Computed values

## Fe3Pt (space group Pm-3n), spins up-up-down
LDA results
magnetic moment: 0.8 Bohr magnetons per atom
experiment: Fe0.75Pt0.25 (Pm-3m): saturation moment per atom 2.15 μB

## Pt2Zn (space group Fd-3m, No. 227)
PET-OMAD-S (machine-learned potential) results
remark: without LO-TO splitting
highest Γ-point phonon frequency: 294 cm⁻¹

## Sc3Pb7 (space group Cmmm), on the lattice of Gd3Pb7
PBEsol results
density of states within about 0.2 eV of the Fermi energy: 0.600 states/eV per atom

## BeFeSi (space group I4mm, No. 107), keeping the BeOsSi lattice
r2SCAN0 results
calculated bandgap: 2.2 eV

## CaPbAg4Ge2S8 (space group P222, No. 16)
HSE06 results
calculated bandgap: 1.5 eV

## Pb3Ge12Si (space group R3m, No. 160)
PET-MAD-S 1.6 (machine-learned potential) results
Voigt–Reuss–Hill shear modulus: 27.83 GPa
aggregate Young's modulus Y (VRH): 71.16 GPa
C11: 92.03 GPa
C12: 33.87 GPa
C13: 31.47 GPa
C33: 104.8 GPa

## Bi2TeO6 (space group Aea2), -0.75% biaxial strain in the (001) plane
PBEsol results
remark: doubtful
m_h* (harmonic average over directions): 2.776 m_0

## InBi (indium bismuthide) (space group P2/m, No. 10), ordered P2/m structure with 50% unlike-atom pairs
PBEsol results
cell volume per atom: 29 A^3/atom
experiment: InBi (P4/nmm): volume 29.88 Å³/atom (diffraction)